First-principles data

Within LDA (VWN), Sr (Im-3m) is found to have a computed band gap of 0.00 eV. In the lab, Sr (Fm-3m) shows a band gap of 0 eV (a metal, no gap).
Within EAM (force field), CsCl-type CuZr (+1.5% biaxial strain in the (001) plane) is found to have an energy relative to the unstrained cell of 2.196 meV/atom and a mean in-plane stress, positive in tension of 1.410 GPa.
Within LAK, NiAl9 intermetallic (P-6m2, #187) is found to have a density of states within about 0.2 eV of the Fermi level of 0.362 states/eV per atom.
AlBNAs (R3m, #160) (-0.75% biaxial strain in the (0001) plane) was studied in CHGNet 0.3.0 (machine-learned potential), where its volume equals 12.9 Å³/atom.
Within PBE+U, rutile NiF2 (+0.8% biaxial strain in the (001) plane) is found to have a largest spin moment on one atom of 1.769 μB. When unstrained NiF2 (tetragonal, P42/mnm) is measured, the ordered moment is 2 μB (for Ni, 23 K).
Within SevenNet-0 (machine-learned potential), NiSe (R3m) (remark: doubtful: it includes the strain energy of another functional's geometry) is found to have a formation energy of -0.29 eV/atom. In experiments on NiSe (phase not stated), the formation enthalpy is -74.893 kJ/mol.
B2 RuAl was studied in vdW-DF-cx, where its density of states within about 0.2 eV of the Fermi level equals 0.798 states/eV per atom and its mean Fermi velocity equals 5.534 10⁵ m/s.
Within rigid-ion Morse (force field), cuprite (Cu2O) (+2.4% biaxial strain in the (001) plane, other dimensions held) is found to have an energy relative to the unstrained cell of 9.402 meV/atom and a mean in-plane stress, positive in tension of 4.521 GPa.
Within PET-OMat-S (machine-learned potential), the tantalum niobium carbide TaNb7C8 (P2/m, #10) (+1% biaxial strain in the (001) plane) is found to have a volume of 11.5 Å³/atom.
the vanadium oxide VO (I4/mmm, #139) (at 8 GPa) was studied in PBE+U, where its largest spin moment on one atom equals 2.492 μB.
Within MACE-MPA-0 (machine-learned potential), Y2Ni3AsCl (R3m) is found to have a formation energy of -0.62 eV/atom.
the yttrium chromium oxide YCrO4 (I41/a, #88) (+2% biaxial strain in the (001) plane, other dimensions held) was studied in PBE, where its density of states within about 0.4 eV of the Fermi level equals 0.341 states/eV per atom, its spin polarisation near the Fermi level equals 96.98 %, its largest spin moment on one atom equals 0.769 μB, its energy relative to the unstrained cell equals 9.743 meV/atom and its mean in-plane stress, positive in tension equals 6.438 GPa.
the lanthanum ruthenium iron oxide LaRuFe2O6 (R3, #146) was studied in PET-OMat-S (machine-learned potential), where its bulk modulus equals 143 GPa.
Within HSE06, Al6P2As3Sb (Cm, #8) (on the lattice of Ga6P2As3Sb) is found to have a computed band gap of 1.51 eV.
Within PBEsol, the lead zirconium oxide PbZrO3 (Amm2, #38) (+0.8% biaxial strain in the (010) plane) is found to have a hole mass (harmonic mean over directions) of 0.595 m_e, an energy relative to the unstrained cell of 1.046 meV/atom and a mean in-plane stress, positive in tension of 1.693 GPa.
AuAgHg2 (Fm-3m) (on the lattice of AuAgGa2) was studied in MACE-MPA-0 (machine-learned potential), where its elastic constant C11 equals 140.7 GPa, its elastic constant C12 equals 151.2 GPa and its elastic constant C44 equals 42.23 GPa.